Task: estimate the EAM (force field) result for Pd3Pt2Fe4 in C2/m, No. 12.
Answer: average volume per atom 13.2 Å3/atom

Q: What does BLYP give for Fe3S4 in C2/m, No. 12?
A: The average volume per atom is 15.4 Å3/atom.
Measurements on Fe3S4 (R-3m) find a volume of 17.13 Å³/atom (diffraction).